DFT results

[PBE+D3(BJ)] InGa3Te4 (P3m1), +1.5% uniaxial strain along [1-100]: average lateral strain = -0.376 %
[PBE+D3(BJ)] LiBiO₂ (P6̄m2): direction-averaged hole mass mh (harmonic mean) = 0.242 m_e
[WC] AlSn (P6̄m2), uniaxially strained by -4.5% along [0001], zero transverse strain: N(E) within ~0.2 eV of EF = 0.376 states/eV per atom
[LAK] GdAgS₂ (R3m), -3.6% (0001) biaxial strain: maximum local spin moment = 6.738 μ_B
[PBE+U] Li₄Cr₂O₅ (Fddd): maximum local spin moment = 2.860 μ_B
[HSE06] BaCaAs (I4/mmm): calculated energy band gap = 0.00 eV
[r2SCAN+D3(BJ)-ATM] SrHgPI (Pmm2), on the lattice of SrHgPBr (remark: without LO-TO splitting): highest Γ-point phonon frequency = 352 cm^-1
[Stillinger-Weber (force field)] Zn₅Se₃Te₂ (Imm2): V/N = 25.0 Å³ per atom
[PBE] rutile-type SiO₂, at p = 9 GPa: V/N = 7.8 Å³ per atom; vs measured: SiO2 (P42/mnm) at ambient pressure: volume = 7.79 Å³/atom (diffraction)
[GW (G₀W₀@PBE)] wurtzite InP, (0001) plane strained biaxially by +2%, remaining dimensions unchanged: calculated lowest direct band-gap energy E_dir = 1.141 eV; vs measured: InP (P63mc): band gap = 1.42 eV (nanostructure, 300 K, photoluminescence)
[PBE] Ge3Si3N8 (R3), +2.4% biaxial strain in the (10-10) plane, other dimensions held: average nearest-neighbour interatomic distance = 1.797 Å, smallest first-neighbour distance of germanium = 1.840 Å, d_max from Ge to its first coordination shell = 1.916 Å
[PET-OMat-S (machine-learned potential)] Y2CH2 (I-4m2): V/N = 21.7 Å³ per atom
[GW (G₀W₀@PBE)] GeSi₃ (P2₁/m), at p = 4.5 GPa: calculated lowest direct band-gap energy E_dir = 0.692 eV
[PBE+D3(BJ)] InS (C2/m), +1% (001) biaxial strain: direction-averaged hole mass mh (harmonic mean) = 0.300 m_e, energy relative to the unstrained structure = 1.221 meV per atom, avg. in-plane stress (+ = tension) = 0.875 GPa
[PBE] K4TeO5 (P-1): calculated energy band gap = 1.82 eV
[LDA] rocksalt HfC: N(E) within ~0.2 eV of EF = 0.146 states/eV per atom
[WC] HfZrNb₂O₈ (P4̄m2), (001) plane strained biaxially by +3%, remaining dimensions unchanged (remark: doubtful): N(E) within ~0.4 eV of EF = 0.502 states/eV per atom
[PBEsol] La₂I₃Br₃ (P6̄): direction-averaged hole mass mh (harmonic mean) = 0.677 m_e
[HSE06] Ti₂N₂FBr, nanosheet, ε_biax = +0.5% in plane: calculated energy band gap = 1.61 eV
[r2SCAN] TiSnSi₂O₈ (C2): average nearest-neighbour interatomic distance = 1.662 Å, average distance from the Ti site to its 4 nearest neighbors = 1.802 Å
[optB88-vdW] cuprite Cu₂O, +1.2% (111) biaxial strain: energy relative to the unstrained structure = -0.086 meV per atom, avg. in-plane stress (+ = tension) = -0.022 GPa
[PBEsol+D3] β-Sn₃N₄ (P6₃/m), +2% (0001) biaxial strain: energy relative to the unstrained structure = 8.545 meV per atom, avg. in-plane stress (+ = tension) = 3.944 GPa
[PBEsol] GaAl₃N₄ (P3m1), -1.6% strain applied along the [0001] axis: lowest zone-center optical phonon frequency (negative if imaginary) = 132.2 cm^-1, mean electronic dielectric constant ε∞ = 4.813, zero-frequency electronic refractive index (directional average) = 2.194, birefringence Δn (ne − no) = 0.038
[revPBE] PbCdS2 (R3m): V/N = 31.8 Å³ per atom